According to PBEsol, TiSiGe [P2/c, monoclinic] has an average volume per atom of 14.6 A^3/atom.
According to SevenNet-l3i5 (machine-learned potential), Co₂Fe₂Mn₃ [R3m, rhombohedral] has an average volume per atom of 10.6 A^3/atom.
At the PET-OMAD-S+D3(BJ) (machine-learned potential) level, Al₄InN₄As [I4̄, tetragonal] shows an average volume per atom of 13.0 A^3/atom.
At the PBEsol level, FeLuGe₂ [Cmcm, orthorhombic] shows an average volume per atom of 16.9 A^3/atom.
At the MACE-MPA-0 (machine-learned potential) level, YBa2Ag3O6 [P4/mmm] (at 8 GPa) shows an average volume per atom of 16.3 A^3/atom.
According to EAM (force field), WCo3 [P-6m2] has an average volume per atom of 12.9 A^3/atom. In the lab, WCo3 (P63/mmc) shows a volume of 11.69 Å³/atom (diffraction).
At the PET-MAD-S 1.6 (machine-learned potential) level, Zn₃AuSr₄ [Pmm2, orthorhombic] (-3% (001) biaxial strain) shows an average volume per atom of 30.4 A^3/atom.
At the HSE06 level, W₇Nb [P4/mmm, tetragonal] (+1.2% uniaxial strain parallel to [110]) shows an average volume per atom of 16.1 A^3/atom.
At the HSE06 level, Mg₄HgSSe₄ [R3m, rhombohedral] shows an average volume per atom of 26.2 A^3/atom.
At the PBEsol level, Ti5Co3 [P4/mmm] shows an average volume per atom of 13.4 A^3/atom.
At the r2SCAN level, Cu₂Ta [Fd3̄m, cubic] shows an average volume per atom of 13.5 A^3/atom.
At the r2SCAN level, NiAs-type scandium monotelluride (-1% (101̄0) biaxial strain) shows an average volume per atom of 25.5 A^3/atom.
At the PET-OMAD-S (machine-learned potential) level, AlHg₇ [Fm3̄m, cubic] shows an average volume per atom of 22.3 A^3/atom.
At the r2SCAN level, CdIn7 [Fm-3m] shows an average volume per atom of 25.8 A^3/atom.
According to PBEsol, CuCoTi [I4mm, tetragonal] (+2.4% (001) biaxial strain) has an average volume per atom of 12.6 A^3/atom.
At the r2SCAN level, Mg2Cd3Hg3Se2Te6 [P1] shows an average volume per atom of 33.4 A^3/atom.
According to r2SCAN-L, C15 HfW2 [Fd-3m] has an average volume per atom of 18.3 A^3/atom. In the lab, it shows a volume of 18.08 Å³/atom (diffraction).
At the MACE-MPA-0 (machine-learned potential) level, Al₂Pb₂O₅ [Immm, orthorhombic] shows an average volume per atom of 21.5 A^3/atom.
According to PET-OMat-S (machine-learned potential), SnPb₅S₅Se [Pm, monoclinic] has an average volume per atom of 27.3 A^3/atom.
At the PBEsol level, AgLiB₂S₄ [I4̄, tetragonal] shows an average volume per atom of 15.2 A^3/atom.
At the HSE06 level, AlCdBr₅ [Immm, orthorhombic] shows an average volume per atom of 30.5 A^3/atom.
According to HSE06, PbCo₂Mg₂ [P4/mbm, tetragonal] (remark: doubtful: the cell isn't fully relaxed) has an average volume per atom of 18.8 A^3/atom.
At the PBEsol level, Al₃CoPtRu [P4mm, tetragonal] (-3% (001) biaxial strain) shows an average volume per atom of 12.5 A^3/atom.
At the PBEsol level, RbSbF₄ [C2, monoclinic] shows an average volume per atom of 19.4 A^3/atom.